Computed values

r²SCAN run on intermetallic Hf3Rh2PdAl3 (P-62m), (0001) biaxial strain, ε_∥ = -3%, ε_⊥ = 0 finished: electronic DOS in a window of about ±0.2 eV centered on the Fermi energy = 0.393 states/eV per atom, mean biaxial stress (tension positive) = -12.43 GPa
EAM (force field) run on intermetallic Ag7Cu (P4/mmm), +1% isotropic strain within the (110) plane finished: E_strain = 0.820 meV/atom, mean biaxial stress (tension positive) = 0.781 GPa
r²SCAN run on Ag2B2SSe3 (C2), C2-type order, 50% pairs of dissimilar atoms finished: calculated E_g = 2.1 eV
GGA-PBEsol run on BaIn2O4 (barium indium oxide) (P21/m), -1.6% isotropic strain within the (100) plane finished: V/N = 15 Å³/atom [expt.: unstrained BaIn2O4 (P21/c): volume = 14.68 Å³/atom (diffraction)]
AM05 run on VB3 (vanadium boride) (R-3m) finished: electronic DOS in a window of about ±0.2 eV centered on the Fermi energy = 0.164 states/eV per atom
vdW-DF-cx run on MoTe2 (molybdenum telluride) (P-6m2), pressure: 2 GPa finished: electron band mass = 0.50 m₀
rev-vdW-DF2 run on Ta5S8 (tantalum sulfide) (C2/m), pressure: 4.5 GPa finished: V/N = 17 Å³/atom
GGA-PBEsol run on Al7N5P2 (R3m) finished: heat of formation = -1.0 eV/atom
r²SCAN run on Cd2TaN3 (cadmium tantalum nitride) (C2/m), +2.4% strain along the [100] axis, no transverse cell relaxation (remark: doubtful) finished: orientationally averaged effective hole mass (harmonic average) = 0.622 m₀
r²SCAN run on SiGa (I-4m2) finished: V/N = 17 Å³/atom
r²SCAN run on CoTeMoO6 (P21212) (remark: not the ground state) finished: magnetization M = 0.3 μB per atom
r²SCAN run on Pt6GeSi2 (Fmmm), +0.8% isotropic strain within the (001) plane finished: unit-cell parameter a = 5.642 Å, lattice parameter b = 6.104 Å, c-axis length = 16.75 Å, calculated density = 14.96 g/cc, average nearest-neighbor distance = 2.495 Å, smallest first-neighbour distance of silicon = 2.489 Å